First-principles data

formula, space group, system, measured, theory, volume [Å³/atom]
cubic AlCu2Ir, No. 216, -, -, hybrid DFT (HSE06), 12.9
rhombohedral FeKLa2O6, No. 148, -, -, hybrid DFT (HSE06), 14.3
monoclinic GeS4Sn, No. 4, -, -, hybrid DFT (HSE06), 27.9
tetragonal AuPt5, No. 123, -2.4% (001) biaxial strain, -, r²SCAN+SOC, 15.4
tetragonal Ca3Cu2Mg, No. 123, -0.5% (100) biaxial strain, -, PET-OMat-S (machine-learned potential), 25.1
Cu2HgIn2Se3S2, Cm, -, -, DFT-PBEsol, 23.5
CdI2-type HfS2, -, -, -, PET-OMAD-S+D3(BJ) (machine-learned potential), 20.3
hexagonal Mg5Pd, No. 189, -, -, SevenNet-0 (machine-learned potential), 19.8
rhombohedral AlCrGa3, No. 166, -, -, SevenNet-0 (machine-learned potential), 18.0
tetragonal Ag4Nb, No. 87, -, -, hybrid DFT (HSE06), 17.4
tetragonal Al2As3In2N, No. 115, -, -, DFT-PBEsol, 22.0
tetragonal Al4As5Ga, No. 119, -, -, DFT (r2SCAN), 22.9
Cu4ZrTe4, I-42m, -, -, PET-OMAD-S (machine-learned potential), 24.1
B19 TiPt, Pmma, +1% biaxial strain in the (001) plane, unstrained TiPt (Pm-3m): volume = 16.26 Å³/atom (diffraction), DFT-PBEsol, 15.3
HgIn2SeTe3, P1, -, -, hybrid DFT (HSE06), 34.6
tetragonal Si2Ta2TiZr, No. 107, -, -, DFT (LDA), 16.6
tetragonal Al2AsSb, No. 129, -, -, DFT-PBEsol, 20.4
tetragonal InSn, No. 123, -, -, hybrid DFT (HSE06), 27.2
trigonal CGe3, No. 164, -, -, GFN1-xTB (tight binding), 18.6
tetragonal BiTi2V, No. 123, -, -, HSEsol+SOC, 17.0
monoclinic S2Zr, No. 11, -, -, DFT (r2SCAN), 20.5
tetragonal AsBiGaIn, No. 115, -, -, hybrid DFT (HSE06), 30.1
monoclinic CuIrRh3, No. 8, -, -, PET-OMat-S (machine-learned potential), 13.7
hexagonal La2O, No. 186, -, -, r²SCAN+rVV10, 25.5